DFT results

| compound | symmetry | case | functional | result | observed |
|---|---|---|---|---|---|
| rhombohedral LAO | - | temperature: 300 | Boltzmann equation in PET-MAD, on a structure that the potential relaxed and DFT didn't | isotropic average of the lattice thermal conductivity κ_l at 300 K from MLP-based BTE calculations 11.84 W/(m·K); κ_ph at 300 K along the most thermally conductive direction, from the BTE using a machine learning potential (MLP) 12.98 W/(m·K); lattice thermal conductivity along the least conductive direction at 300 K (BTE, machine-learned potential) 11.27 W/(m·K); highest-to-lowest directional ratio of lattice thermal conductivity κ_l at 300 K obtained by solving the BTE with a machine learning potential (MLP) 1.15; average lattice thermal conductivity without isotope scattering at 300 K from the Boltzmann transport equation with a machine-learned interatomic potential 11.85 W/(m·K); average phonon linewidth-to-frequency ratio at 300 K from the Boltzmann transport equation with a machine-learned interatomic potential 2.06 % | thermal conductivity 11.5 W/(m K) (295 K, dc heated bar) |
| LiLu2AgMg8S12 | F222, No. 22 | - | r2SCAN | volume 18.4 A^3/atom | - |
| Mg4TlPb3 | Im-3m, No. 229 | - | r2SCAN | density 7.59 g/cm^3; ΔE vs. competing phases 79 meV atom⁻¹; cohesion energy 2.23 eV atom⁻¹; density of states at the Fermi level 0.35 per eV per atom | - |
| Hf2AsSe2 | R-3m, No. 166 | (0001)-oriented surface | r²SCAN+D4 | surface energy per unit area 0.12 J/m2 | - |